Calculated properties

GGA-PBEsol run on Ga₃P₂As in P3m1, no. 156 finished: volume per atom = 20.9 Å^3/atom
PBE+D3(BJ) run on TiSnS4 in P-3m1 finished: volume per atom = 20.4 Å^3/atom
PET-OMat-S (machine-learned potential) run on hexagonal VSi₂ finished: volume per atom = 12.8 Å^3/atom; vs measured: volume 12.82 Å³/atom (diffraction)
LDA run on ordered Si₀.₅Sn₀.₅ in P3m1, no. 156 finished: volume per atom = 26.2 Å^3/atom
PET-MAD-S 1.6 (machine-learned potential) run on Ta₄CN in P3̄, no. 147 finished: volume per atom = 13.5 Å^3/atom
MACE-MPA-0 (machine-learned potential) run on InGa₃As₃Sb in Amm2, no. 38 finished: volume per atom = 26.7 Å^3/atom
MACE-MPA-0+D3(BJ) (machine-learned potential) run on ordered Ge₀.₂₅Si₀.₇₅O₂ in P3m1, no. 156 finished: volume per atom = 18.1 Å^3/atom
GGA-PBE run on TaSiC₂ in P3m1, no. 156, under biaxial strain of -1% in the (101̄0) plane finished: volume per atom = 12.3 Å^3/atom